First-principles data

Within GGA-PBEsol, TaNbC₂ in #156 (in the TaNbN₂ lattice) is found to have an electronic density of states near the Fermi level (within about 0.2 eV) of 0.672 states/eV per atom and an average band velocity magnitude at E_F of 4.052 10⁵ m/s.
Within GGA-PBE, PtCoSi₂ in #26 (under uniaxial strain of +2.4% in the [100] direction) is found to have an electronic density of states near the Fermi level (within about 0.2 eV) of 0.194 states/eV per atom, a strain energy of 3.386 meV atom⁻¹ and an applied uniaxial stress (σ > 0 for tension) of 3.742 GPa.
CuZnO₂ in #115 was studied in revTPSS, where its electronic density of states near the Fermi level (within about 0.2 eV) equals 0.520 states/eV per atom, its average band velocity magnitude at E_F equals 2.012 10⁵ m/s, its spin polarisation in the vicinity of the Fermi level equals -69.37 % and its highest spin magnetic moment among all atomic sites equals 0.584 μB.
Within GGA-PBEsol, Co₃Ni₃Cd₂C₂ in #99 (+1.5% isotropic strain within the (110) plane) is found to have an electronic density of states near the Fermi level (within about 0.2 eV) of 0.823 states/eV per atom, a spin polarisation in the vicinity of the Fermi level of 9.53 % and a highest spin magnetic moment among all atomic sites of 0.408 μB.
Li₂Br₃ in #167 (4 GPa) was studied in r2SCAN+D4, where its electronic density of states near the Fermi level (within about 0.2 eV) equals 0.897 states/eV per atom.
AuAg₂Bi₂ in #64 (-2.4% isotropic strain within the (100) plane) was studied in GGA-PBEsol (remark: doubtful), where its electronic density of states near the Fermi level (within about 0.2 eV) equals 0.433 states/eV per atom.
Within GGA-PBE, rock-salt titanium(III) nitride in #225 (under uniaxial strain of -2% in the [001] direction) is found to have an electronic density of states near the Fermi level (within about 0.2 eV) of 0.417 states/eV per atom, an average band velocity magnitude at E_F of 7.111 10⁵ m/s, a strain energy of 6.797 meV atom⁻¹ and an applied uniaxial stress (σ > 0 for tension) of -11.52 GPa.
Within GGA-PBE, ZrNbC₂ in #166 is found to have an electronic density of states near the Fermi level (within about 0.2 eV) of 0.322 states/eV per atom and an average band velocity magnitude at E_F of 6.244 10⁵ m/s.
aluminium diboride (AlB₂) in #191 (-4.5% biaxial strain in (0001), no Poisson relaxation) was studied in GGA-PBE, where its electronic density of states near the Fermi level (within about 0.2 eV) equals 0.123 states/eV per atom, its strain energy equals 75.10 meV atom⁻¹ and its average of the two in-plane principal stresses (tension taken as positive) equals -34.20 GPa.
Within GGA-PBEsol, Pb₂HgSn₂Te₅ in #99 (1 GPa) (remark: doubtful) is found to have an electronic density of states near the Fermi level (within about 0.2 eV) of 0.311 states/eV per atom.
CrAu₄ in #87 was studied in r2SCAN meta-GGA, where its electronic density of states near the Fermi level (within about 0.2 eV) equals 0.386 states/eV per atom, its spin polarisation in the vicinity of the Fermi level equals 20.51 % and its highest spin magnetic moment among all atomic sites equals 3.898 μB. Measurements on it find an ordered moment of 3.2 μB (Au4X structure, for Cr, literature magnetic measurement).
Within r2SCAN+SOC, Ti₃NbC₄ in #215 is found to have an electronic density of states near the Fermi level (within about 0.2 eV) of 0.407 states/eV per atom.
Within GGA-PBEsol, hcp Mg in P63/mmc (remark: doubtful) is found to have an electronic density of states near the Fermi level (within about 0.2 eV) of 0.382 states/eV per atom.
Within WC, rock-salt TaC in Fm-3m is found to have an electronic density of states near the Fermi level (within about 0.2 eV) of 0.310 states/eV per atom, an average band velocity magnitude at E_F of 9.762 10⁵ m/s, a G_Hill of 223.5 GPa, a Young's modulus E in the Hill approximation of 550.1 GPa, a C11 of 752.4 GPa and a C12 of 135.0 GPa. As measured, it has a shear modulus of 221 GPa, a Young's modulus of 560 GPa, a C11 of 550 GPa (B1, single crystal, neutron data) and a C12 of 150 GPa (B1, single crystal, neutron data).
Mg₃Ni₃As₄ in #215 was studied in MS2 (remark: doubtful), where its electronic density of states near the Fermi level (within about 0.2 eV) equals 0.509 states/eV per atom.
Within r2SCAN+rVV10, Ta2NbN3 in P-6 (-1% biaxial strain in the (10-10) plane) (remark: doubtful) is found to have an electronic density of states near the Fermi level (within about 0.2 eV) of 0.090 states/eV per atom.
Within AM05, Sr₂TiNbO₆ in #123 ([110], [001] shear strain component = +2.25%) is found to have an electronic density of states near the Fermi level (within about 0.2 eV) of 0.207 states/eV per atom, a strain energy of 1.785 meV atom⁻¹ and a shearing stress (τ) of 2.049 GPa.
Within GGA-PBE, alpha-MnS in Fm-3m (remark: not the ground state) is found to have an electronic density of states near the Fermi level (within about 0.2 eV) of 0.523 states/eV per atom, an average band velocity magnitude at E_F of 5.484 10⁵ m/s, a spin polarisation in the vicinity of the Fermi level of -5.21 %, a G_Hill of 39.83 GPa, a Young's modulus E in the Hill approximation of 95.40 GPa and a C11 of 108.6 GPa. In experiments on it, the C11 is 143 GPa (NaCl structure).
Within AM05, diamond-cubic germanium in #227 is found to have an electronic density of states near the Fermi level (within about 0.2 eV) of 0.015 states/eV per atom.
Within optB88-vdW, α-elemental tantalum (+4.5% isotropic strain within the (110) plane) is found to have an electronic density of states near the Fermi level (within about 0.2 eV) of 1.480 states/eV per atom, an average band velocity magnitude at E_F of 5.383 10⁵ m/s, a strain energy of 50.05 meV atom⁻¹ and an average of the two in-plane principal stresses (tension taken as positive) of 8.385 GPa.
Within GGA-PBE, ZrW₄N₅ in #87 (in the ZrTi₄N₅ lattice) (remark: doubtful) is found to have an electronic density of states near the Fermi level (within about 0.2 eV) of 0.345 states/eV per atom.
Ga2AlNAs2 in P3m1 (-0.75% biaxial strain in the (0001) plane) was studied in PBEsol+D3(BJ), where its electronic density of states near the Fermi level (within about 0.2 eV) equals 0.106 states/eV per atom.
moncheite (platinum ditelluride) was studied in PBE+D3(BJ), where its electronic density of states near the Fermi level (within about 0.2 eV) equals 0.420 states/eV per atom, its average band velocity magnitude at E_F equals 5.906 10⁵ m/s, its G_Hill equals 42.54 GPa, its Young's modulus E in the Hill approximation equals 106.8 GPa, its C11 equals 164.7 GPa and its C12 equals 53.44 GPa.
Within GGA-PBEsol, Ti2HfMoSi4 in Pmm2 is found to have an electronic density of states near the Fermi level (within about 0.2 eV) of 0.649 states/eV per atom.
Within r2SCAN+SOC, Ni₃Ag₃Sn₂ in #160 (20 GPa) is found to have an electronic density of states near the Fermi level (within about 0.2 eV) of 0.400 states/eV per atom.
Within LAK, PbSiCSn in #160 (4.5 GPa) is found to have an electronic density of states near the Fermi level (within about 0.2 eV) of 0.276 states/eV per atom.
NaCuZnO₂ in #107 (7.5 GPa) was studied in RPBE, where its electronic density of states near the Fermi level (within about 0.2 eV) equals 0.160 states/eV per atom.
Within GGA-PBEsol, hexagonal tungsten monocarbide ([11̄00], [112̄0] shear strain component = +2.4%) is found to have an electronic density of states near the Fermi level (within about 0.2 eV) of 0.145 states/eV per atom, a strain energy of 4.218 meV atom⁻¹ and a shearing stress (τ) of 5.645 GPa.
Within r2SCAN meta-GGA, MoPt in P-6m2 is found to have an electronic density of states near the Fermi level (within about 0.2 eV) of 0.729 states/eV per atom and an average band velocity magnitude at E_F of 5.867 10⁵ m/s.
LaCdGe in #187 was studied in GGA-PBE, where its electronic density of states near the Fermi level (within about 0.2 eV) equals 0.642 states/eV per atom and its average band velocity magnitude at E_F equals 3.867 10⁵ m/s.
TaMoRu₃Co₃ in #99 was studied in SCAN, where its electronic density of states near the Fermi level (within about 0.2 eV) equals 0.732 states/eV per atom.
PdAuSn8 in C222 (+1.5% uniaxial strain along [010]) was studied in DFT-LDA, where its electronic density of states near the Fermi level (within about 0.2 eV) equals 0.389 states/eV per atom, its strain energy equals 1.067 meV atom⁻¹ and its applied uniaxial stress (σ > 0 for tension) equals 0.780 GPa.